Q: What does MS2 give for a two-dimensional crystal of ordered WSe₀.₅Te₁.₅?
A: The calculated bandgap energy is 1.17 eV.

Task: estimate the r²SCAN result for MoVS4 [P-6m2] (+0.5% biaxial strain in the (0001) plane).
Answer: calculated bandgap energy 0.00 eV

In experiments on SiC (P63mc), the band gap is 3.3 eV (4H, indirect).
Task: estimate the GW (G0W0 from PBEsol) result for 4H-carborundum.
Answer: calculated bandgap energy 3.08 eV

Q: What does HSE06@PBE give for ordered W₀.₇₅Mo₀.₂₅O₃ [I4mm]?
A: The calculated bandgap energy is 2.00 eV.

Q: What does r²SCAN+rVV10 give for Sn₃ZnO₄ [Pmm2] ((001)-plane biaxial strain: +1%)?
A: The calculated bandgap energy is 0.81 eV.

Q: What does GGA-PBEsol give for NaGa₄ [I4/mmm] ((001)-plane biaxial strain: -2.4%)?
A: The calculated bandgap energy is 0.00 eV.

Q: What does HSE06@PBE give for a two-dimensional crystal of molybdenum(IV) selenide (MoSe₂)?
A: The calculated bandgap energy is 2.06 eV.

Task: estimate the HSE result for GeSi₂ [P3̄m1] ((0001)-plane biaxial strain: -3.6%).
Answer: calculated bandgap energy 0.45 eV

Task: estimate the MS2 result for ZrCuHg₂ [F4̄3m] ((001)-plane biaxial strain: +3%).
Answer: calculated bandgap energy 0.00 eV

Experiment gives TaGe2 (C40, P6222) a band gap of 0 eV (a metal, no gap).
Q: What does PW91 give for tantalum digermanide (TaGe₂) [Fddd]?
A: The calculated bandgap energy is 0.00 eV.

In the lab, NiS (hexagonal NiAs-type, low-temperature phase, P63/mmc) shows a band gap of 0.15 eV (single crystal, optical reflectivity).
Task: estimate the r²SCAN+rVV10 result for NiS [P4/nmm].
Answer: calculated bandgap energy 0.00 eV

Q: What does GGA-PBEsol give for Rh2NiCu2Al5 [C2/m] (+1.6% uniaxial strain along [010], other dimensions held)?
A: The calculated bandgap energy is 0.00 eV.

Q: What does GGA-PBEsol give for In₂Sb₂PAs₃ [Pmm2] (applied [010]–[001] shear of +1.12%)?
A: The calculated bandgap energy is 0.00 eV.

Task: estimate the r²SCAN+D3(BJ) result for cubic CsHgCl₃ (remark: doubtful: so small a gap may close between the k-points).
Answer: calculated bandgap energy 0.08 eV

Task: estimate the HSE result for a two-dimensional crystal of manganese dibromide (MnBr₂).
Answer: calculated bandgap energy 4.23 eV

Experimentally, MgSnO3 (phase not stated) has an optical gap of 3.38 eV (film, direct allowed, spray-deposited from 1:1 Mg:Sn solution, annealed at 500 C, Tauc plot).
Task: estimate the HSE result for ilmenite-type magnesium metastannate [R3̄].
Answer: calculated bandgap energy 4.67 eV